First-principles data

| Formula | Space group | System | Theory | Result | expt. |
|---|---|---|---|---|---|
| VTa3CN3 | P3m1 | on the lattice of VW3CN3 | HSE06 | density of states within about 0.2 eV of the Fermi level 0.261 states/eV per atom | - |
| layered LiMoO2 | R-3m, #166 | under 6 GPa pressure | vdW-DF3-opt1 | density of states within about 0.2 eV of the Fermi level 0.237 states/eV per atom; mean Fermi velocity 6.663 10⁵ m/s | - |
| Ti4CuZn | P4/mmm | - | vdW-DF3-opt2 | density of states within about 0.2 eV of the Fermi level 0.914 states/eV per atom | - |
| Au3Cu5 | Cmmm, #65 | - | BEEF-vdW | density of states within about 0.2 eV of the Fermi level 0.311 states/eV per atom | - |
| RuIr7 | Fm-3m | - | TM | density of states within about 0.2 eV of the Fermi level 0.859 states/eV per atom | - |
| ZrPtSe2Te2 | P3m1, #156 | - | LDA | density of states within about 0.2 eV of the Fermi level 0.240 states/eV per atom | - |
| Hf3SiC | Pm-3m, #221 | - | AM05 | density of states within about 0.2 eV of the Fermi level 0.703 states/eV per atom | - |
| W2TaAl3 | Cmmm | - | OFR2 | density of states within about 0.2 eV of the Fermi level 0.497 states/eV per atom | - |
| Ba2CuZnAl2 | P-6m2, #187 | - | optB88-vdW | density of states within about 0.2 eV of the Fermi level 1.038 states/eV per atom | - |
| MoNiCuAl | F-43m, #216 | - | PBEsol | density of states within about 0.2 eV of the Fermi level 1.157 states/eV per atom; mean Fermi velocity 2.154 10⁵ m/s; spin polarisation near the Fermi level 25.28 %; shear modulus (Hill average) 30.87 GPa; Young's modulus (Hill average) 87.88 GPa; elastic constant C11 194.0 GPa | - |
| NbVW2 | F-43m | - | WC | density of states within about 0.2 eV of the Fermi level 0.777 states/eV per atom; mean Fermi velocity 5.979 10⁵ m/s | - |
| L12 Fe3Pt | Pm-3m | +1.2% biaxial strain in the (110) plane | LDA | density of states within about 0.2 eV of the Fermi level 1.318 states/eV per atom; mean Fermi velocity 2.795 10⁵ m/s; spin polarisation near the Fermi level -37.94 %; largest spin moment on one atom 2.574 μB | unstrained Fe3Pt (Pm-3m): ordered moment = 2.7 μB (for Fe) |